Computed values

| Crystal | Symmetry | Case | expt. | Functional | Remark | Result |
|---|---|---|---|---|---|---|
| 4H-Cu | - | - | - | DFT (PBE) | doubtful | density of states within about 0.2 eV of the Fermi level 0.311 states/eV per atom |
| Cd6S4TeSe | R3 | - | - | MACE-MPA-0 (machine-learned potential) | - | volume 29 Å³ per atom |
| Sr2HfRuO6 | P4/mmm | - | - | r2SCAN meta-GGA | doubtful | density of states within about 0.2 eV of the Fermi level 0.199 states/eV per atom; spin polarisation near the Fermi level -88.34 %; largest spin moment on one atom 1.192 μB |
| Ba2ZrSnO6 | P4/mmm | +1% uniaxial strain along [100] | unstrained BaZr0.5Sn0.5O3 (alloy, Pm-3m): band gap = 4.2 eV (UV-vis diffuse reflectance at room temperature) | DFT-LDA | - | calculated smallest direct gap 2.466 eV |
| Ta3Nb2Ru5 | P2/m | +6.75% shear strain between [001] and [010] | - | DFT (PBE) | - | mean distance to the nearest neighbour 2.611 Å; shortest distance from Nb to its first shell of neighbours 2.671 Å; longest distance from Nb to its first shell of neighbours 3.083 Å |
| alpha-AlH3 | - | - | - | PET-OMat-S+D3(BJ) (machine-learned potential) | - | elastic constant C44 52.91 GPa |
| GaInO3 | R32 | +0.75% uniaxial strain along [0001] | unstrained GaInO3 (β-Ga2O3 type, C2/m): band gap = 3.3 eV (approximate) | LAK | - | calculated smallest direct gap 2.769 eV |
| Li4Sb3Br3 | Cm | - | - | DFT (PBE) | - | volume 30 Å³ per atom |
| In3AlP4 | I212121 | - | - | DFT (PBE) | doubtful: it includes the strain energy of another functional's geometry | energy relative to the P-4m2 order -5.946 meV/atom |
| HgSi4 | Fmmm | - | - | PET-OMAD-S (machine-learned potential) | - | highest zone-centre vibration of the computed cell 419.6 cm⁻¹ |
| Ga3AlP4 | Cm | - | - | r2SCAN meta-GGA | - | lattice constant a 12.79 Å; lattice constant b 3.858 Å; lattice constant c 6.681 Å; density 3.682 g/cm³; mean distance to the nearest neighbour 2.361 Å; β of the conventional cell 100.0 ° |
| Pt6GeSi2 | P-62m | +2% biaxial strain in the (0001) plane | - | DFT (PBE) | - | density of states within about 0.2 eV of the Fermi level 0.206 states/eV per atom; mean in-plane stress, positive in tension 2.457 GPa |